DFT results

[PBEsol] BaHgSe2 (space group Amm2), ε_[100] = +2%, uniaxial (remark: doubtful): relative permittivity εr (electronic contribution, averaged over directions) = 8.410, directionally averaged long-wavelength refractive index = 2.900
[CAM-B3LYP] potassium lanthanum sulfide (KLaS2) (space group R-3m): computed bandgap energy = 6.38 eV; vs experimental value: KLaS2 (R-3m): band gap 3.82 eV (doped, band edge in photoluminescence excitation)
[SCAN] 1T-VSe2 (space group P-3m1), +0.8% biaxial strain in the (0001) plane: computed bandgap energy = 0.00 eV
[r2SCAN] HfAgIn (space group P63/mmc), keeping the HfPdIn lattice: ρab (phonon-limited, 300 K) = 63.54 μΩ-cm, c-axis electron-phonon resistivity at 300 K = 9.884 μΩ-cm, electron-phonon coupling parameter = 0.481, 300 K electron mean free path = 5.000 nm
[LDA] manganese aluminum (MnAl) (space group Cmcm): density of states N(E) averaged over approximately EF ± 0.2 eV = 0.569 states/eV per atom, Fermi velocity averaged over the Fermi surface = 3.648 10⁵ m/s, near-EF spin polarization = -15.77 %, maximum local spin moment = 2.523 Bohr magnetons; vs experimental value: MnAl (τ, P4/mmm): ordered moment 1.94 μB (for Mn)
[HSE06] PtPbBiO6 (space group P312), -1.2% biaxial strain in the (0001) plane: density of states N(E) averaged over approximately EF ± 0.2 eV = 0.276 states/eV per atom, strain-induced change in total energy = 3.126 meV atom⁻¹, mean in-plane stress (negative in compression) = -3.046 GPa
[r2SCAN] CaZrZnGa (space group F-43m): atomic volume = 20.6 Å^3/atom
[PBEsol] Na2SrAsF (space group P4/mmm) (remark: doubtful: two programs disagree under PBEsol): minimum optical phonon frequency ω_min at the Γ point (imaginary modes negative) = 57.71 1/cm